Simulation summary

NbO12P4 (space group C2/c)
functional: DFT (r2SCAN)
bulk over shear modulus: 1.02
longitudinal sound speed: 4.90 km/s
transverse sound speed: 3.19 km/s
mean sound speed: 3.50 km/s
Debye temperature: 441 K
minimum lattice thermal conductivity: 1.1 W/(m K)

Nb2O7Sn2 pyrochlore
functional: DFT (r2SCAN)
energy above hull: 144 meV/atom
cohesive energy: 5.80 eV/atom
density: 5.94 g/cm³
formation energy with spin-orbit coupling: -2.221 eV/atom

Co6Ga2Y3 (space group Im-3m)
functional: r2SCAN with spin–orbit coupling
orbital moments (spins along a, Y): -0.006 μB
orbital moments (spins along a, Co): 0.071 μB

rhodochrosite (manganese carbonate)
functional: r2SCAN+U
elastic constant (C11): 216 GPa
elastic constant (C12): 91.8 GPa
elastic constant (C13): 74.1 GPa
elastic constant (C33): 125 GPa
elastic constant (C44): 42.8 GPa
elastic constant (C14): 17.5 GPa
expt.: C11 = 224 GPa (Brillouin scattering), C12 = 93 GPa (Brillouin scattering), C13 = 76 GPa (Brillouin scattering), C33 = 133 GPa (Brillouin scattering), C44 = 44.5 GPa (Brillouin scattering)

ScWTcOs (space group F-43m)
functional: DFT (r2SCAN)
mean Bader charge (Sc): 1.51 e
mean Bader charge (W): 0.55 e
mean Bader charge (Tc): -0.57 e
mean Bader charge (Os): -1.48 e

BaRhZn2 (space group R3m)
functional: DFT (r2SCAN)
shear modulus: 18.6 GPa
Young's modulus: 50.4 GPa
Poisson ratio: 0.35
density: 6.52 g/cm³
hydrostatic bulk modulus: 55.2 GPa
universal anisotropy index: 1.5

Ni2PtRh (space group P4/mmm)
functional: DFT (r2SCAN)
site moments (Ni): 0.98 μB
site moments (Rh): 0.88 μB
site moments (Pt): 0.43 μB

BaLaTi2O5 (space group P4/mmm)
functional: hybrid DFT (HSE06)
sizes of the largest moments within atomic spheres (Ti): 0.39 μB